DFT results

When Th$_{3}$AsN$_{3}$ (#148) is calculated with r2SCAN, the volume is 21.8 Å³ per atom.

When KRh$_{8}$Ga$_{6}$Bi$_{2}$ (#123) is calculated with r2SCAN, the density is 9.47 g/cm³, the cohesive energy is 4.50 eV/atom and the states at Fermi level is 0.193 per eV per atom.

We ran r²SCAN+D4 on Sb$_{4}$Te (#12) and found that its volume is 32.0 Å³ per atom.

When a Ru$_{2}$VIn(311) slab (#225) is calculated with r²SCAN+rVV10, the work function is 4.24 eV.

We ran r2SCAN on TiMo$_{3}$C$_{3}$ (#51) and found that its formation energy is -0.33 eV per atom.

We ran PBEsol ΔSCF, scaled to measurement on Li2SrAl2O2N2 (P42/m) and found that its estimated energy of Ce³⁺'s lowest 4f-5d absorption is 2.58 eV.

We ran r²SCAN+rVV10, without spin-orbit coupling, at 300 K on Ba$_{2}$SiTe$_{2}$S$_{2}$ (#11) and found that its density-of-states mass of the electrons is 0.77 mₑ and its density-of-states mass of the holes is 0.87 mₑ.

We ran r2SCAN on NiCuGa$_{3}$ (#156) and found that its formation energy is -0.26 eV per atom.

We ran r2SCAN on a La$_{6}$Ni$_{2}$Bi(100) slab (#71) (treated as non-magnetic) and found that its surface energy is 0.70 J/m².

We ran r²SCAN+rVV10 on Ge$_{31}$NbTe$_{8}$Se$_{24}$ (#160) and found that its formation energy is -0.13 eV per atom.

We ran optB86b-vdW on β-tin(II) selenide (#63) and found that its magnetic moment is 0.00 μB per atom.

When Cs$_{2}$Ni$_{3}$Ge$_{5}$ (#166) is calculated with r²SCAN+rVV10, the magnetic moment is 0.00 μB per atom.

When ordered CdTe$_{0.5}$S$_{0.5}$ (#26) is calculated with r2SCAN, the magnetic moment is 0.00 μB per atom.

When Y$_{3}$Si$_{4}$ (#63) is calculated with r2SCAN, the formation energy is -0.76 eV per atom.

When an AcThO$_{2}$N(01$\bar{1}$3) slab (#164) is calculated with r²SCAN+rVV10, the surface energy is 1.15 J/m².

When the neutral Se vacancy in Ba$_{3}$Si$_{4}$Se (#62) (selenium chemical potential at its upper limit) is calculated with r2SCAN, the formation energy is 4.74 eV.